Simulation summary

With HISS+SOC, we obtain for tetragonal WPtCu (No. 129) (-2% biaxial strain in the (110) plane) a density of states within about 0.2 eV of the Fermi level of 0.277 states/eV per atom, an energy relative to the unstrained cell of 9.789 meV/atom and a mean in-plane stress, positive in tension of -5.901 GPa. When HfSi (FeB type, Pnma) at ambient pressure is measured, the density is 10.27 g/cm³. When HfSi (Pnma) is measured, a = 6.889, b = 3.772, c = 5.223 Å (diffraction, on the paper's own axes). Calculations on FeB-type HfSi (Pnma) (at 7.5 GPa) with r²SCAN yield a lattice constant a of 6.759 Å, a lattice constant b of 3.717 Å, a lattice constant c of 5.159 Å, a density of 10.58 g/cm³, a mean distance to the nearest neighbour of 2.540 Å and a shortest distance from Si to its first shell of neighbours of 2.416 Å. With MACE-MPA-0 (machine-learned potential), we obtain for rhombohedral Nb4Rh (No. 166) (remark: without LO-TO splitting) a highest zone-center phonon frequency of 213 cm⁻¹. With PBEsol+U, we obtain for trigonal Mg2CdZnTe4 (No. 156) a volume of 32.2 Å³ per atom. Calculations on Hg5S2Se3 (Imm2) with Stillinger-Weber (force field) yield a bulk modulus of 58 GPa. Calculations on tetragonal ZrZnGa2 (No. 123) (at 1.5 GPa) with SevenNet-0 (machine-learned potential) (remark: without LO-TO splitting) yield a highest zone-center phonon frequency of 206 cm⁻¹. Calculations on monoclinic SrCa2PbTe3Se (No. 6) with PET-MAD-S 1.6 (machine-learned potential) yield a transverse speed of sound in a polycrystal of 2.132 km/s and an elastic Debye temperature of 219.9 K. Calculations on orthorhombic IrPSe (No. 31) with r2SCAN-L yield a hole mass (harmonic mean over directions) of 0.373 m_e. With r2SCAN+rVV10, we obtain for monoclinic ZnCdAs2O7 (No. 9) a formation energy of -1.48 eV per atom. With GGA-PBEsol, we obtain for rhombohedral In3GaS3Se3 (No. 146) (-3% biaxial strain in the (0001) plane, other dimensions held) an energy relative to the unstrained cell of 25.35 meV/atom and a mean in-plane stress, positive in tension of -6.409 GPa. When TaPbSe2 (P-6m2) is measured, the volume is 23.96 Å³/atom (diffraction). With r2SCAN+SOC, we obtain for hexagonal TaPbSe2 (No. 187) a volume of 24.7 Å³ per atom. With HSE, we obtain for tetragonal RhCu8 (No. 139) a volume of 12.2 Å³ per atom.